## tetragonal SrHfO3 in I4/mcm
DFT-PBEsol results
lowest q = 0 optical phonon frequency ν_opt (minus sign if imaginary): -79.48 1/cm
mean clamped-ion dielectric constant: 4.485
long-wavelength index of refraction (isotropic average): 2.118
birefringence (n_e − n_o): 0.034

## wurtzite cadmium telluride in P6_3mc, under uniaxial strain of -1% in the [0001] direction
DFT-HSE06 results
V/N: 35.2 Å³/atom
experiment: unstrained CdTe (F-43m): volume = 34.01 Å³/atom (diffraction)

## AlFeVMo in P4mm
SevenNet-0 (machine-learned potential) results
Hill shear modulus: 24.28 GPa
Young's modulus E in the Hill approximation: 69.10 GPa
elastic stiffness constant C11: 184.9 GPa
elastic stiffness constant C12: 127.2 GPa
elastic stiffness constant C13: 130.4 GPa
elastic stiffness constant C33: 208.7 GPa

## InBa2O3Br in P4/nmm, under biaxial strain of -1% in the (001) plane
DFT-r2SCAN results
energy difference ΔE with respect to the unstrained lattice: 1.918 meV/atom
average in-plane stress (tensile positive): -1.524 GPa

## CsOsF6 (cesium hexafluoroosmate(V)) in R-3m
TM results
V/N: 17.6 Å³/atom

## ordered Hf0.5Zr1.5NbN3 in P-6m2
PET-MAD-S 1.6 (machine-learned potential) results
incompressibility: 242 GPa

## CuPdScY in F-43m
WC results
DOS near E_F (about ±0.2 eV): 0.735 states/eV per atom
mean carrier speed at the Fermi energy: 4.825 10⁵ m/s

## SnPb2SSe2 in P-3m1
PET-OMat-S (machine-learned potential) results
lowest q = 0 optical phonon frequency ν_opt (minus sign if imaginary): 14.93 1/cm